First-principles data

| compound | space group | theory | formation energy from the elements [eV atom⁻¹] | expt. |
|---|---|---|---|---|
| orthorhombic Al4NiCa | No. 51 | r2SCAN meta-GGA | -0.45 | - |
| zircon-type samarium(III) arsenate | - | r2SCAN meta-GGA | -2.60 | - |
| tetragonal GaZnRh2 | No. 123 | r2SCAN meta-GGA | -0.66 | - |
| orthorhombic Ga7Cu5Sc | No. 44 | r2SCAN meta-GGA | -0.23 | - |
| B2 ScZn | Pm-3m | GGA-PBEsol | -0.39 | formation enthalpy = -0.4301 eV/atom (298 K, high-temperature direct synthesis calorimetry) |
| tetragonal Bi3O2S3 | No. 139 | r²SCAN+D4 | -0.83 | - |
| monoclinic Mg2BN2Br | No. 15 | HSE06 hybrid DFT | -1.15 | - |
| orthorhombic InZnAgTe3 | No. 20 | HSEsol | -0.44 | - |
| K2NdBr5 | Pnma | r²SCAN+rVV10 | -2.13 | - |
| monoclinic Zr8Al4Fe3YCa12Si4O48 | No. 5 | r²SCAN+U | -3.40 | - |
| tetragonal AuAg2Sr | No. 139 | GGA-PBEsol | -0.21 | - |
| Ba3SiO5 | I4/mcm | r²SCAN0 | -3.19 | - |